Calculated properties

PBEsol gives Pb substituting for Ga in InGaO3 (space group R32) (1 in 8) an a of 5.341 Å, a lattice constant c of 14.04 Å, a mean dopant–neighbour distance over the 6 closest atoms of 2.269 Å and a ΔV/V (per-atom volumes) of 3.104 %. HSE06 gives the (11-20) surface of Al5As4Sb (space group R3m) (6.1 Å film) (remark: doubtful: the step to a band edge, which was taken from another method's bands, may not hold here) a VBM depth below vacuum of 5.55 eV. PBE gives the ZnAuGe2(100) surface (space group No. 31) (slab thickness = 8.0 Å) a work function φ of 4.55 eV. r2SCAN gives GeSiO4 (space group No. 5) a calculated band gap E_g of 4.79 eV. PBE+D3 gives the alpha-quartz SiO2(0001) surface (slab thickness = 18.4 Å) a calculated minimum direct band gap of 3.722 eV. When bulk SiO2 (P42/mnm) is measured, the optical gap is 8.75 eV (single crystal, 290 K, optical absorption threshold). SCAN predicts that Sn4Ge3 (space group No. 12) has a calculated band gap E_g of 0.00 eV. HSE06 predicts that a neutral vacancy on the Al sublattice (V_Al) (site 3 of 4) in Al4Se3S (space group No. 156) (calculated in a cell of 32 atoms) has a calculated largest spacing between adjacent energy levels near the Fermi level of 1.109 eV and a calculated E_LUMO − E_HOMO of 0.000 eV. PBEsol gives the TiTaAl4(010) surface (space group No. 38) (slab thickness = 7.9 Å) (remark: doubtful: it includes the strain energy of another functional's geometry) a γ_surf of 1.96 J/m^2. LDA gives rock-salt MgSe (space group Fm-3m) a calculated minimum direct band gap of 2.334 eV. Experiment gives MgSe (zinc blende, F-43m) a band gap of 4.05 eV (300 K). r²SCAN+SOC predicts that a (110) slab of thorite (ThSiO4) (slab thickness = 12.6 Å) has a conduction band minimum below the vacuum level of 2.51 eV. LDA predicts that the hcp Fe(0001) surface (space group No. 194) (slab thickness = 3.8 Å) (remark: doubtful) has an electronic density of states near the Fermi level (within about 0.2 eV) of 1.855 states/eV per atom. MACE-MPA-0 (machine-learned potential) gives B2 MgPd an average volume per atom of 16.1 A^3/atom. When MgPd (Pm-3m) is measured, the volume is 15.78 Å³/atom (diffraction). HSE06@PBE gives the ferroelectric NaNO2(010) surface (slab thickness = 8.2 Å) a VBM depth below vacuum of 7.49 eV. PBEsol gives Cl substituting for S in MgAl2S2Se2 (space group I41md) (25% Cl) an a of 7.397 Å, a lattice constant c of 10.58 Å, a mean dopant–neighbour distance over the 4 closest atoms of 2.666 Å and a ΔV/V (per-atom volumes) of 1.778 %. PET-MAD-S 1.6+D3(BJ) (machine-learned potential) predicts that rock-salt LiCl (space group No. 225) has an average volume per atom of 16.3 A^3/atom. When it is measured, the volume is 17.00 Å³/atom (diffraction). r2SCAN predicts that the CoAgAl(11-20) surface (space group No. 156) (slab thickness = 7.0 Å) (remark: doubtful: it includes the strain energy of another functional's geometry) has a γ_surf of 1.23 J/m^2. PBE predicts that neutral antisite Se on the W sublattice (Se_W) (next to 6 S) in W2S3Se (space group No. 156) (24-atom supercell, elemental reference states) (remark: doubtful: it includes the strain energy of another functional's geometry) has a formation energy of 6.33 eV. PBEsol predicts that Cd4S2TeSe (space group No. 6) has an a of 7.011 Å, a cell length b of 4.287 Å, a lattice constant c of 14.82 Å, a crystal density of 5.371 g/cm^3, a mean distance to the closest neighbouring atom of 2.576 Å and a lattice angle β of the conventional cell of 90.02 °. PBE+D3(BJ) gives Mg2ClBr3 (space group No. 10) a minimum optical phonon frequency ω_min at the Γ point (imaginary modes negative) of 50.53 1/cm, a mean clamped-ion dielectric constant of 3.276 and a long-wavelength refractive index n_∞ averaged over polarisation directions of 1.810. r2SCAN predicts that BaRu2P2 (space group No. 139) has an electronic density of states near the Fermi level (within about 0.2 eV) of 0.311 states/eV per atom. PBEsol predicts that the neutral Li interstitial (Li_i) in Y6InAlN8 (space group No. 12) (calculated in a cell of 32 atoms) has a maximum displacement of a host atom from its unrelaxed position of 0.226 Å. PBEsol+D3(BJ) predicts that a 2D sheet of GaS (space group No. 166) (2 ML) has a VBM depth below vacuum of 5.91 eV. In experiments on GaS (P63/mmc), the ionisation energy is 6.5 eV (ultraviolet photoemission in ultrahigh vacuum). PBE gives ScGaBi2O6 (space group No. 146) a static ε_r of 40.1. PBE predicts that CaPd5 (space group No. 191) has an electronic density of states near the Fermi level (within about 0.4 eV) of 0.860 states/eV per atom. SevenNet-l3i5 (machine-learned potential) gives BaSrHf2O6 (space group Imm2) a formation enthalpy of -3.38 eV atom⁻¹. PET-OMat-S (machine-learned potential) predicts that MgNiO2 (space group No. 123) has an average volume per atom of 9.5 A^3/atom. HSE06+D3(BJ) gives a 2D sheet of As2Se3 (space group No. 166) (2 ML) a calculated minimum direct band gap of 0.915 eV. When bulk As2Se3 (phase not stated) is measured, the smallest direct gap is 2.0 eV (single crystal, 300 K, optical absorption). HSE06+D3(BJ) predicts that a slab model of the (100) surface of Ga2O3 (approx. thickness 12 Å, In instead of the outermost Ga) has a calculated band gap E_g of 3.75 eV. r2SCAN predicts that SrCu2Sb2 (space group P4/nmm) has an average volume per atom of 22.4 A^3/atom. PET-MAD-S 1.6 (machine-learned potential) gives LaPt2GeSi (space group No. 129) a formation enthalpy of -1.10 eV atom⁻¹. PBE+D3(BJ) predicts that NbWSe2Te2 (space group No. 187) has a formation enthalpy of -0.43 eV atom⁻¹. r2SCAN predicts that Lu4Se3S (space group No. 221) has an average volume per atom of 21.4 A^3/atom.